Simulation summary

TaTiGeSi3 (C2) / PBE / volume: 14.9 Å³/atom
B19 WIr (Pmma), (001) surface, 4.9 Å film / PBEsol (remark: doubtful: it includes the strain energy of another functional's geometry) / surface energy: 2.78 J/m2
3C-SiC (F-43m), (110) surface, 4.6 Å film, hydrogen-capped / LDA (remark: doubtful: it includes the strain energy of another functional's geometry) / surface energy relative to the bulk and H2 molecules: -0.187 J/m²
In4Te3 (tetraindium tritelluride) (R-3m), (10-11) surface, 7.4 Å thick / PBEsol (remark: doubtful) / density of states within about 0.2 eV of the Fermi level: 0.284 states/eV per atom
ordered W0.5Mo0.5O2 (Cm), 2D sheet, 2L / PBE+D3(BJ) / ionization potential: 6.34 eV
MoTaN2 (P-3m1) / LDA / volume: 10.0 Å³/atom
CuScAsCl (R3m), sheet, 2 layers / PBE+D3(BJ) / mean distance to the nearest neighbour: 2.465 Å / height between the outermost atoms: 11.00 Å / mean spacing of the layers: 7.016 Å
(110)-oriented fcc rhodium surface, 10.7 Å thick / PBEsol / work function: 4.66 eV [experiment: work function 4.8 eV ((110) face)]
(010)-oriented ordered Ta0.6Nb0.4C surface (Immm), 8.9 Å thick / PBEsol / density of states within about 0.2 eV of the Fermi level: 0.320 states/eV per atom
ordered In0.2Ga0.4Al0.4As (Imm2), point defect Fe_Ga (site 2 of 2), on 1 of 6 sublattice sites / PBE / lattice constant a: 4.116 Å / lattice constant b: 4.107 Å / lattice constant c: 29.15 Å / mean distance from the doped site to its 4 nearest neighbours: 2.429 Å / change in volume per atom: -0.441 %
GaMg14Ba (Amm2), point defect Sn_Mg (site 2 of 7), x_Sn = 7.14% / r2SCAN / lattice constant a: 10.18 Å / lattice constant b: 6.309 Å / lattice constant c: 12.09 Å / mean distance from the doped site to its 12 nearest neighbours: 3.239 Å / change in volume per atom: 0.113 %
TiNiSi (F-43m), (110) surface, 7.9 Å film / PBE / surface energy: 2.34 J/m2
AlScGaInO6 (R3) / MACE-MPA-0 (machine-learned potential) / elastic Debye temperature: 593.9 K
Pt3In2 (P63/mmc) / PW91 (remark: doubtful: it includes the strain energy of another functional's geometry) / formation energy: -0.46 eV/atom
(0001)-oriented α-quartz germanium dioxide surface (P3121), 9.4 Å thick / LDA / electron affinity: 5.44 eV
Hf2CuLiSe5 (Cmcm), 2D sheet, 2L / HSE06 / ionization potential: 5.17 eV
tetragonal zirconium oxysulfide, point defect H_i^×, 48-atom supercell, elemental reference states / MACE-MPA-0+D3(BJ) (machine-learned potential) / formation energy: 1.39 eV
Sn3SiGe2C6 (Cm) / MACE-MPA-0+D3(BJ) (machine-learned potential) / volume: 13.7 Å³/atom
HgKAs (P63/mmc), point defect Ga_Hg, on 1 of 8 sublattice sites / LDA (remark: doubtful: it includes the strain energy of another functional's geometry) / substitution energy: 0.31 eV
CoMoSi (F-43m) / PBEsol / lattice constant a: 5.490 Å
CoSi2 (cobalt disilicide), thin (111)-oriented layer, thickness: approx. 9 Å / r2SCAN / density of states within about 0.2 eV of the Fermi level: 0.628 states/eV per atom
wurtzite ZnO (P63mc), (10-10) surface, 11.2 Å film / PW91 / ionization potential: 5.83 eV [experiment: ionisation energy 7.82 eV ((10-10) face)]
AlTi3N4 (P-43m) / PBEsol / density of states within about 0.4 eV of the Fermi level: 0.518 states/eV per atom
theta-Al2O3 (C2/m), (100) surface, 11.6 Å film / PBE / ionization potential: 6.93 eV